| Crystal | Space group | System | measured | Method | Remark | Enthalpy of formation [eV atom⁻¹] |
|---|---|---|---|---|---|---|
| CsLaMoO5 | P4/nmm, tetragonal | - | - | DFT-r2SCAN | doubtful: it includes the strain energy of another functional's geometry | -2.80 |
| ordered Si0.5Sn0.5 | P3m1, trigonal | - | - | BLYP | - | 0.23 |
| Rb5AuSe3 | P-62m | - | - | r2SCAN+D3(BJ) | doubtful: it includes the strain energy of another functional's geometry | -0.98 |
| tin dioxide | I-42d, tetragonal | - | SnO2 (tetragonal, P42/mnm): formation enthalpy -580.7 kJ/mol (298 K) | DFT-PBEsol | - | -1.34 |
| orthorhombic platinum silicide | - | - | formation enthalpy -120 kJ/mol (298.15 K) | AM05 | - | -0.75 |
| ordered Mg0.25Cd0.5Zn0.25S | P3m1, trigonal | P3m1 ordering, 30% unlike pairs | - | WC | doubtful: it includes the strain energy of another functional's geometry | -0.88 |
| Nb2CGe MAX phase | P6_3/mmc, hexagonal | - | - | DFT-PBEsol | - | -0.64 |
| Pb2SnTiO6 | P4/mmm, tetragonal | - | - | DFT (LDA) | - | -2.19 |
| Zr2WAlN4 | Cm | - | - | PET-OMAD-S (machine-learned potential) | - | -1.09 |
| WMo3Te8 | Imm2 | - | - | DFT (LDA) | doubtful: it includes the strain energy of another functional's geometry | -0.19 |
| TiPt2NiSi4 | Pm, monoclinic | - | - | DFT-PBEsol | doubtful: it includes the strain energy of another functional's geometry | -0.58 |
| PbGe7 | P3m1 | - | - | rSCAN | doubtful: it includes the strain energy of another functional's geometry | 0.12 |
| GeSiO4 | P21212 | - | - | r2SCAN+rVV10 | doubtful: it includes the strain energy of another functional's geometry | -2.41 |
| ordered Hg0.25Zn0.75S0.75Te0.25 | Cm, monoclinic | - | - | MACE-MPA-0 (machine-learned potential) | - | -0.50 |
| ordered Ta0.5Nb0.5P | Imm2, orthorhombic | - | - | DFT-r2SCAN | - | -1.06 |
| Hf9Mn4P | P63/mmc | - | - | DFT-PBE | - | -0.28 |